DFT results

formula	space group	system	expt.	functional	remark	result
TaAu	Pmma	-	-	vdW-DF3-opt1	doubtful: it includes the strain energy of another functional's geometry	ΔE_f -0.04 eV/atom
L12 Co₃Al	-	-	-	hybrid DFT (HSE06)	-	near-Fermi-level density of states (DOS, window half-width ≈ 0.4 eV) 0.292 states/eV per atom; spin polarization P close to the Fermi level -8.26 %; highest phonon frequency at q = 0 for the cell used in the calculation 350.6 1/cm; maximum spin magnetic moment on a single atom 1.719 Bohr magnetons
GaAl3As2Sb2	P3m1	-	-	PET-MAD-S 1.6 (machine-learned potential)	-	mean atomic volume 26.2 Å³ per atom
Ni₂B	I4/mcm	+2.4% uniaxial deformation along [001]	-	HISS	-	lowest optical phonon frequency at Γ (imaginary shown as negative) 121.0 1/cm
Zr₅Mo	C2/m	(001) plane strained biaxially by -1.2%	-	DFT (PBEsol)	-	mean atomic volume 20.6 Å³ per atom
ordered MgSi₀.₅Ge₀.₅O₃	C2/m	-	-	rigid-ion Morse (force field)	-	bulk modulus B 203 GPa
RbNaTeCl₆	P312	-	-	DFT (PBEsol)	without LO-TO splitting	maximum zone-center phonon frequency (no LO-TO splitting) 277 1/cm
BeZn₃TeS₃	R3m	-	-	hybrid DFT (HSE06)	-	lowest optical phonon frequency at Γ (imaginary shown as negative) 81.06 1/cm
VO	P4/nmm	-	-	MACE-MPA-0 (machine-learned potential)	doubtful: it relaxed to a cell whose proportions differ from the given one's by over 8%	lowest optical phonon frequency at Γ (imaginary shown as negative) 77.60 1/cm
ordered PbSe₀.₂₅S₀.₅Te₀.₂₅	C2/m	-	-	DFT (r2SCAN)	-	mean atomic volume 29.3 Å³ per atom
LaNaS₂	R3m	-	-	DFT (PBEsol)	-	lowest optical phonon frequency at Γ (imaginary shown as negative) 85.21 1/cm; mean electronic dielectric constant ε_∞ 5.239; zero-frequency electronic refractive index (directional average) 2.289; birefringence (n_e − n_o) -0.291
C40 VSi2	P6222	-1% biaxial strain in the (11-20) plane	unstrained VSi2 (P6422): volume 12.82 Å³/atom (diffraction)	hybrid DFT (HSE06)	-	mean atomic volume 12.2 Å³ per atom